Simulation summary

r2SCAN+D3(BJ) run on rhombohedral LuZnAsO in No. 166 finished: computed band gap = 0.78 eV
DSH run on rhombohedral Ag3VS3Se in No. 160 finished: computed band gap = 2.74 eV
PBEsol run on delafossite CuInO2 in R-3m, +1% uniaxial strain along [0001] finished: computed band gap = 0.34 eV
WC run on trigonal silver aluminum sulfide (AgAlS2) in No. 156, -0.8% equibiaxial strain in (11-20) finished: computed band gap = 1.74 eV; vs lab value: unstrained AgAlS2 (I-42d): band gap 3.13 eV (single crystal, room-temperature gap)
LDA (VWN) run on rhombohedral barium titanate (BaTiO3) in No. 148 finished: computed band gap = 3.53 eV; vs lab value: BaTiO3 (tetragonal, P4mm): band gap 3.2 eV
HSE06 run on rhombohedral SrPbSe2 in No. 166, cell parameters taken from BaPbSe2 finished: computed band gap = 2.14 eV
DD-r2SCANH run on rhombohedral CdZn6Te7 in No. 160 finished: computed band gap = 2.18 eV
r2SCAN run on tetragonal MoPdNi2Ge2 in No. 99, -0.5% uniaxial deformation along [001] finished: computed band gap = 0.00 eV
HSE06 run on cubic zinc telluride (ZnTe) in No. 216, +1.6% axial strain along [111] at fixed cross-section finished: computed band gap = 2.12 eV; vs lab value: unstrained ZnTe (F-43m): band gap 2.3 eV (300 K)
HSE06 run on chalcopyrite CuInS2 in I-42d, +1.5% biaxial strain in the (001) plane finished: computed band gap = 1.17 eV; vs lab value: unstrained CuInS2 (I-42d): band gap 1.39 eV (powder, diffuse reflectance)
HSE12 run on trigonal Ag3In2 in No. 164 finished: computed band gap = 0.00 eV
r2SCAN+rVV10 run on tetragonal KZnAs in No. 129 finished: computed band gap = 0.33 eV
PBEsol+SOC run on tetragonal cobalt diantimonide (CoSb2) in No. 140 finished: computed band gap = 0.00 eV; vs lab value: CoSb2 (P21/c): band gap 0.17 eV (thermal gap)
r2SCANh run on orthorhombic ordered In0.75Al0.25As in No. 25 finished: computed band gap = 1.10 eV
DD-PBE0 run on rhombohedral ordered Al1.5In0.5S3 in No. 146, cell parameters taken from Sc3InS6 finished: computed band gap = 1.77 eV
HSE06 run on SrPdO3 in C2/m finished: computed band gap = 3.11 eV
r2SCAN+SOC run on tetragonal Au2CuAgIn8 in No. 139 finished: computed band gap = 0.00 eV
HSE06 run on tetragonal Cs2MgCl4 in No. 139 finished: computed band gap = 6.19 eV
HSE06 run on BaCN2 in R-3m, +1% biaxial strain in the (0001) plane finished: computed band gap = 3.95 eV
WC run on monoclinic K3PbSe3 in No. 12 finished: computed band gap = 0.42 eV
HSE12s run on monoclinic AgAlSnTe2S2 in No. 5 finished: computed band gap = 1.87 eV
WC run on tetragonal Mg2AgInTe4 in No. 121 finished: computed band gap = 1.06 eV
ωB97X run on zinc blende ZnS in No. 216, -0.5% equibiaxial strain in (111) finished: computed band gap = 8.06 eV; vs lab value: unstrained ZnS (sphalerite, F-43m): band gap 3.6 eV
N12-SX run on orthorhombic ordered Si0.5Ge0.5 in No. 51, 2 GPa finished: computed band gap = 1.02 eV; vs lab value: Si0.5Ge0.5 (alloy, amorphous): optical gap 1.45 eV (film, hydrogenated a-Si,Ge:H, about 50 at.% Ge, glow discharge, Tauc plot)